ZrRu$_2$Nb$_2$N$_5$ (Imm2) (at a pressure of 10 GPa) was studied in PBE, where its atomic volume equals 10.3 Å3/atom. Ta$_3$NbC$_4$ (C2/m) (ε_[001] = +0.5%, uniaxial) was studied in r²SCAN, where its atomic volume equals 11.2 Å3/atom. Within rev-vdW-DF2, GeSiCSn (Pmm2) (at a pressure of 8 GPa) is found to have an atomic volume of 17.3 Å3/atom. Within LDA, cubic germanium(II) sulfide (Fm-3m) is found to have an atomic volume of 18.5 Å3/atom. Experiment gives GeS (Pnma) a volume of 20.48 Å³/atom (diffraction). Within LDA, Ga$_4$TeSe$_2$S (P3m1) ((0001) in-plane biaxial strain of -4.5%) is found to have an atomic volume of 22.9 Å3/atom. Within PET-OMat-S (machine-learned potential), Pt$_2$PdIrSi$_4$ (Pm) is found to have an atomic volume of 15.0 Å3/atom. MgHg$_2$Zn$_2$O$_5$ (C2/m) was studied in AM05, where its atomic volume equals 11.6 Å3/atom. Within vdW-DF2, Au$_4$C$_2$N$_3$F$_3$ (P-62m) is found to have an atomic volume of 16.9 Å3/atom.